First-principles data

Task: estimate the HSE06@PBE result for ordered Hf0.5Zr0.5O2 [Pmmn, no. 59].
Answer: theoretical band gap 6.26 eV

Q: What does HSE06@PBE give for the (11-20) ordered AlAs0.5Sb0.5 surface [P3m1, no. 156] (10.4 Å thick film)?
A: The theoretical band gap is 1.57 eV.

Task: estimate the r2SCAN meta-GGA result for GaAl3PSb2As [Pm].
Answer: theoretical band gap 1.08 eV

Task: estimate the GGA-PBEsol result for the (110) chalcopyrite MgSiP2 surface (8.1 Å thick film).
Answer: theoretical band gap 1.06 eV
Measurements on bulk MgSiP2 (chalcopyrite, I-42d) find a band gap of 2.03 eV (298 K, pseudodirect, E perpendicular to c, photoconductivity).

Q: What does GGA-PBEsol give for a (11-20) film of Ta2BP (about 8 Å thick (on the ordered crystal's own axes), with C for the outermost B)?
A: The theoretical band gap is 0.00 eV.

Q: What does HSE06@PBE give for AlY2LaO6 [Cmc2_1, no. 36]?
A: The theoretical band gap is 6.21 eV.

Task: estimate the HSE06@PBE result for a sheet of WMoS4 [C2/m] (4 layers).
Answer: theoretical band gap 1.49 eV
In the lab, WMoS4 (alloy, P63/mmc) shows an optical gap of 1.87 eV (1 layer, reflectance contrast at room temperature).

Task: estimate the r2SCAN+D3(BJ) result for ordered MoSe1.25S0.75 [Cm, no. 8].
Answer: theoretical band gap 0.99 eV

Task: estimate the HSE06@PBE result for the (11-20) AlGa2P3 surface [P3m1, no. 156] (5.8 Å thick film).
Answer: theoretical band gap 1.21 eV

Task: estimate the GGA-PBEsol result for Zn2AgCd [Fm-3m, no. 225].
Answer: theoretical band gap 0.00 eV

Task: estimate the GGA-PBEsol result for the (11-20) surface of InAlN2 [P3m1] (6.6 Å film).
Answer: theoretical band gap 1.16 eV
When Al0.5In0.5N (alloy, wurtzite, P63mc) is measured, the optical gap is 2.56 eV (film, sputtered on sapphire, degenerate n-type 10^20-10^21 cm-3, Burstein-Moss shifted).

Task: estimate the GGA-PBE result for the (11-20) alpha-AlLiO2 surface [R-3m, no. 166] (8.5 Å thick film).
Answer: theoretical band gap 3.53 eV

Task: estimate the HSE06@PBE result for the (10-11) quartz-type GeO2 surface (10.5 Å thick film).
Answer: theoretical band gap 2.64 eV
In the lab, bulk GeO2 (hexagonal, quartz type, P3121) shows a band gap of 6.6 eV.

Task: estimate the vdW-DF-C09 result for a two-dimensional crystal of 3R-Nb2CS2 (1-layer-thick film).
Answer: theoretical band gap 0.00 eV
Experiment gives bulk Nb2CS2 (MXene) a band gap of 0 eV (a metal, no gap).

Task: estimate the RPBE result for the (100) CoFe2Mn2 surface [C2/m, no. 12] (11.5 Å thick film).
Answer: theoretical band gap 0.00 eV

Task: estimate the GGA-PBE result for ordered In0.5Al0.5Sb [R3m, no. 160].
Answer: theoretical band gap 0.49 eV